formula  symmetry  method  volume per atom [Å³/atom]  lab value
EuBiW2O9  Pnma  DFT (LDA)  13.5  volume = 13.99 Å³/atom (293 K, diffraction)
orthorhombic CrAs  -  r2SCANh  16.9  volume = 15.57 Å³/atom (diffraction)
corundum-type Ta2Mg4O9  P-3c1  PBE+D3  10.8  volume = 10.82 Å³/atom (diffraction)
Cr3C2  Pnma  B3LYP  9.4  volume = 9.02 Å³/atom (diffraction)
CuY  Pm-3m  LAK  22.0  -
MoCdTeO6  P-421m  vdW-DF3-opt2  14.0  volume = 14.07 Å³/atom (293 K, diffraction)
Al3Ni2Ce  P6/mmm  RPBE  16.7  -
Th7Rh3  P63mc  vdW-DF3-opt2  26.9  volume = 27.40 Å³/atom (diffraction)
FeB-type HfSi  Pnma  LAK  17.3  volume = 16.97 Å³/atom (diffraction)
monoclinic CuF2  -  OFR2  11.4  volume = 11.57 Å³/atom (diffraction)
CrLiGe2O6  P21/c  r2SCAN0  10.7  volume = 10.79 Å³/atom (295 K, diffraction)
Pt2Si  I4/mmm  AM05  15.2  volume = 15.49 Å³/atom (diffraction)
Ni4B3  Pnma  DFT-PBEsol  8.2  volume = 8.36 Å³/atom (diffraction)
tetragonal Heusler SnFeRh2  -  B3LYP  15.6  -
fangite (Tl3AsS4)  -  DFT-HSE06  29.9  volume = 27.39 Å³/atom (diffraction)
graphite (C)  P63/mmc  r2SCAN0  9.2  volume = 8.82 Å³/atom (diffraction)
Na3Si17  Fd-3m  PBE+D3  19.6  -
Pb3Bi2S6  Cmcm  rev-vdW-DF2  26.1  volume = 25.89 Å³/atom (diffraction)
YRh2  Fd-3m  DFT (LDA)  16.8  volume = 17.29 Å³/atom (diffraction)
B2 RhGa  Pm-3m  optB86b-vdW  13.7  volume = 13.55 Å³/atom (diffraction)
olivine FeLiPO4  -  DFT-r2SCAN  10.3  volume = 10.41 Å³/atom (diffraction)
IrCr3  Pm-3n  B3LYP  14.7  volume = 12.85 Å³/atom (diffraction)
LaIr2  Fd-3m  SCAN  18.6  volume = 18.92 Å³/atom (diffraction)
beta-Pt3Nb  -  DFT-r2SCAN  15.7  volume = 15.35 Å³/atom (diffraction)